YInO<sub>3</sub> [R32] / TPSS / calculated widest band gap in the vicinity of the Fermi level: 2.763 eV / calculated HOMO-LUMO energy gap ΔE<sub>HL</sub>: 2.763 eV [experiment: YInO3 (P63cm): band gap = 3.8 eV (powder, diffuse reflectance edge)]
In<sub>2</sub>Ga<sub>3</sub>AlN<sub>6</sub> [P3m1], neutral vacancy on the In sublattice (VIn) (site 1 of 2), 36-atom cell / r2SCAN+D4 / total magnetization of the cell: 3 Bohr magnetons / max. atomic spin moment m<sub>s</sub>: 0.570 Bohr magnetons
ordered Sn<sub>0.25</sub>Si<sub>0.75</sub>O<sub>2</sub> [C2/m], substitutional Sb on the Si site (SbSi) (site 1 of 2), 1 in 9 / MACE-MPA-0 (machine-learned potential) / substitution energy E<sub>sub</sub>: 4.99 eV
VSeO<sub>4</sub> [P2<sub>1</sub>/c], neutral vacancy on the O sublattice (v<sub>O</sub>) (next to 1 Se and 2 V), 48-atom cell / r2SCAN / mean outward relaxation of the nearest neighbours around the defect: -0.033 angstrom / largest displacement of a host atom: 0.223 angstrom
hexagonal close-packed Y (11-20), 5.4 Å film / LDA / calculated bandgap energy: 0.00 eV [experiment: bulk Y (α, P63/mmc): band gap = 0 eV (a metal, no gap)]
Sn<sub>3</sub>Bi<sub>2</sub> (0001) [P-3m1], 21.0 Å film / PW91 (remark: doubtful: the k-mesh, or the interpolation on it, may be too coarse) / density of states N(E) averaged over approximately E<sub>F</sub> ± 0.2 eV: 0.491 states/eV per atom
ordered Cs<sub>0.75</sub>K<sub>0.25</sub>Cl [Im-3m] / PBE / G<sub>VRH</sub>: 7.91 GPa / isotropic Young's modulus in the Voigt–Reuss–Hill (VRH) scheme: 20.25 GPa / highest Γ-point phonon frequency of the simulation cell: 118.3 cm^-1 / Poisson's ratio from the Hill-averaged bulk and shear moduli: 0.281 / longitudinal sound velocity v<sub>l</sub> (polycrystalline): 2.761 km s⁻¹ / transverse wave speed c<sub>T</sub> in a polycrystalline solid: 1.525 km s⁻¹
Hf<sub>2</sub>ZrTa<sub>3</sub>N<sub>6</sub> [P-62m] / PET-OMAD-S (machine-learned potential) / compression modulus: 274 GPa
RuNi, (110) film, about 9 Å thick ({100} on the underlying cubic axes) / revPBE / density of states N(E) averaged over approximately E<sub>F</sub> ± 0.2 eV: 1.601 states/eV per atom
Cd<sub>8</sub>Zn<sub>3</sub>HgS<sub>2</sub>Se<sub>10</sub> [P1], substitutional Sb on the Se site (SbSe) (site 4 of 10), 1 in 10 / RPBE (remark: doubtful) / total magnetization of the cell: 0.217 Bohr magnetons / max. atomic spin moment m<sub>s</sub>: 0.095 Bohr magnetons
GeSiCSn (11-20) [R3m], 3.8 Å film / PBE / average nearest-neighbor distance: 2.020 angstrom / slab thickness between the outermost nuclei: 2.942 angstrom / shortest interatomic distance: 1.798 angstrom
W<sub>3</sub>MoS<sub>4</sub>Se<sub>4</sub> [Pmm2], neutral vacancy on the W sublattice (VW) (site 1 of 3), 24-atom cell / rev-vdW-DF2 (remark: doubtful: the moment doesn't fit the electron count, so bands are partly filled on this k-mesh) / total magnetization of the cell: 1.208 Bohr magnetons / max. atomic spin moment m<sub>s</sub>: 0.255 Bohr magnetons
antiperovskite Sr3PbO [Pm-3m] / PBE / cell length a: 5.211 angstrom / density: 5.705 g cm⁻³ / average nearest-neighbor distance: 2.821 angstrom / average distance from Pb to its 12 nearest neighbors: 3.685 angstrom [experiment: a = 5.151 Å (cubic antiperovskite)]
hexagonal WO<sub>3</sub> [P6/mmm] / r2SCAN / cell length a: 7.404 angstrom / c: 3.808 angstrom [experiment: a = 7.298, c = 3.899 Å (powder, diffraction)]
Al<sub>4</sub>C<sub>3</sub> [C2/m], substitutional Zn on the Al site (ZnAl) (site 1 of 2), under +1.2% of biaxial strain in the (11-20) plane, 1 in 16 / AM05 (remark: doubtful: it includes the strain energy of another functional's geometry) / substitution energy E<sub>sub</sub>: 2.52 eV
AgCu<sub>2</sub>Sn [P2<sub>1</sub>/m] / r2SCAN+rVV10 / density of states N(E) averaged over approximately E<sub>F</sub> ± 0.4 eV: 0.233 states/eV per atom
NbP (110) [I4<sub>1</sub>md], 8.2 Å film / revPBE / EA: 3.82 eV
CaCdS<sub>2</sub>O<sub>8</sub> (010) [Amm2], 10.4 Å film / PBEsol / EA: 3.97 eV
ScGa2AlN4 [P2/m] / PBEsol / average distance from Ga to its 6 nearest neighbors: 2.125 angstrom
1T-PtSe2 [P-3m1], sheet, 1 layer / SevenNet-l3i5 (machine-learned potential) (remark: doubtful: it includes the strain energy of another functional's geometry) / ΔE<sub>f</sub>: -0.39 eV atom⁻¹
RuAl, slab cut parallel to the (110) plane, about 8 Å thick, with Ti for the outermost Al / PBE / vacuum work function: 4.74 eV
RhCo [P-6m2], (11-20) surface, 7.9 Å film / PBEsol (remark: doubtful) / density of states N(E) averaged over approximately E<sub>F</sub> ± 0.2 eV: 1.545 states/eV per atom
SnSb<sub>2</sub>Se<sub>2</sub>Te<sub>2</sub> [R-3m], substitutional Ge on the Sn site (GeSn), 1 in 4 / PBEsol / density of states N(E) averaged over approximately E<sub>F</sub> ± 0.4 eV: 0.385 states/eV per atom
cubic SrTiO3 [Pm-3m], La substituting for Sr, 1 in 8 / PBE / cell length a: 3.940 angstrom / mean distance between the dopant and its 12 nearest neighbours: 2.740 angstrom / relative change in volume per atom: 0.172 %
MgZn<sub>2</sub>O<sub>3</sub> [Cm] / PBE0 / calculated bandgap energy: 3.74 eV [experiment: MgZn2O3 (alloy, P63mc): band gap = 3.99 eV (film, optical transmission)]
GaAlP2, (11-20) film, about 8 Å thick ({110} on the underlying cubic axes), with Sb for the outermost P / PBE / EA: 4.05 eV
BaSrCaMoO<sub>6</sub> [F-43m] / r2SCAN / E<sub>mix</sub> (ref. Ba<sub>2</sub>CaMoO<sub>6</sub> and Sr<sub>2</sub>CaMoO<sub>6</sub>, both Fm-3m): 3.165 meV/atom
NiClI [R3m] / LDA (remark: without LO-TO splitting) / highest-frequency Γ mode without LO–TO splitting: 231 cm^-1
ordered Si<sub>0.5</sub>Ge<sub>0.25</sub>Sn<sub>0.25</sub> (11-20) [R3m], 4.1 Å film, hydrogen-capped / PBEsol / calculated direct band gap: 1.906 eV
PtPdGeSi [P21/m], Ga substituting for Ge, 1 in 8 / r2SCAN+rVV10 / density of states N(E) averaged over approximately E<sub>F</sub> ± 0.4 eV: 0.243 states/eV per atom
ordered Hf<sub>0.5</sub>Ti<sub>0.5</sub>O<sub>2</sub> [P2/c], substitutional Bi on the Ti site (BiTi), 25% Bi / PBE0 / calculated HOMO-LUMO energy gap ΔE<sub>HL</sub>: 1.675 eV / total magnetization of the cell: 1 Bohr magnetons / max. atomic spin moment m<sub>s</sub>: 0.141 Bohr magnetons
FeCoPt (100) [Imm2], 3.9 Å film / RPBE / density of states N(E) averaged over approximately E<sub>F</sub> ± 0.2 eV: 1.167 states/eV per atom / degree of spin polarisation around E<sub>F</sub>: -67.77 % / max. atomic spin moment m<sub>s</sub>: 2.947 Bohr magnetons